Simulation summary

When SnAg2Li (Fm-3m, cubic) (on the lattice of LiPd2Sn) is calculated with r2SCAN, the electronic DOS in a window of about ±0.2 eV centered on the Fermi energy is 0.194 states/eV per atom and the average band velocity magnitude at EF is 13.75 10⁵ m/s.

When a free-standing 2D crystal of MoS2 is calculated with PW91, the lowest optical-branch frequency at the BZ center (negative for an imaginary mode) is 274.6 cm-1.

We ran HSE06@PBE on Zn4Se2STe (Pm, monoclinic) (+0.75% biaxial strain in the (010) plane) and found that its calculated band gap is 1.61 eV.

We ran PBEsol on Al4CuNi2Co (Pmmm, orthorhombic) (-1.5% uniaxial strain along [001]) and found that its electronic DOS in a window of about ±0.2 eV centered on the Fermi energy is 0.455 states/eV per atom.

We ran PET-MAD-S 1.6 (machine-learned potential) on willemite-II Si3N4 (I-43d) and found that its atomic volume is 9.6 Å3/atom. As measured, Si3N4 (P63/m) has a volume of 10.39 Å³/atom (200 K, diffraction).

When ReCrS4 (P2/m, monoclinic) is calculated with LDA (VWN), the electronic DOS in a window of about ±0.2 eV centered on the Fermi energy is 0.374 states/eV per atom.

We ran PBE on cubic TiS2 and found that its atomic volume is 19.7 Å3/atom. As measured, TiS2 (C2/m) has a volume of 39.12 Å³/atom (diffraction).

When FeSi2 (Fm-3m, cubic) is calculated with PBEsol, the atomic volume is 12.7 Å3/atom. Experiment gives FeSi2 (P4/mmm) a volume of 12.47 Å³/atom (diffraction).

When Cr4VN5 (R-3m) is calculated with PET-OMat-S (machine-learned potential) (remark: without LO-TO splitting), the highest phonon wavenumber at q = 0 (without LO–TO splitting) is 590 cm-1.

When Pb2Cd4S3Se3 (P3m1, trigonal) is calculated with LDA (remark: doubtful), the effective mass of electrons is 0.26 m_e.

We ran PBE on KTaO3 (Cmcm) and found that its theoretical density is 4.323 g cm⁻³, its mean nearest-neighbour (NN) spacing is 2.044 Å, its unit cell dimension a is 7.814 Å, its lattice constant b is 9.063 Å, its c is 5.816 Å and its average K-site bond length (4 nearest neighbors) is 2.629 Å. In the lab, KTaO3 (cubic perovskite, Pm-3m) shows a density of 7.022 g/cm³ (calculated from crystal structure).

We ran PBEsol on Ge3Sn (Cmmm, orthorhombic) (remark: without LO-TO splitting) and found that its highest phonon wavenumber at q = 0 (without LO–TO splitting) is 186 cm-1.

When SnRuSr2O6 (I4/m, tetragonal) (-0.8% uniaxial strain along [001]) is calculated with PBEsol, the unit cell dimension a is 5.601 Å, the c is 8.052 Å, the theoretical density is 6.455 g cm⁻³, the mean nearest-neighbour (NN) spacing is 2.104 Å, the shortest Sn nearest-neighbour distance is 2.053 Å and the longest Sn–X distance (X = first-shell neighbor) is 2.058 Å.

We ran WC on PtRu2Pd3Si3 (Amm2, orthorhombic) and found that its electronic DOS in a window of about ±0.2 eV centered on the Fermi energy is 0.548 states/eV per atom.

When a free-standing 2D crystal of Bi3SbTe6 (+2.4% biaxial strain in its plane) is calculated with PBEsol, the mean nearest-neighbour (NN) spacing is 3.058 Å, the height difference Δz between the highest and lowest atoms is 7.290 Å, the shortest Sb nearest-neighbour distance is 2.957 Å and the longest Sb–X distance (X = first-shell neighbor) is 3.211 Å.

We ran LDA on zinc-blende InAs (F-43m) (-1.6% biaxial strain in the (001) plane) and found that its atomic volume is 27.0 Å3/atom. Experiment gives unstrained InAs (F-43m) a volume of 27.79 Å³/atom (diffraction).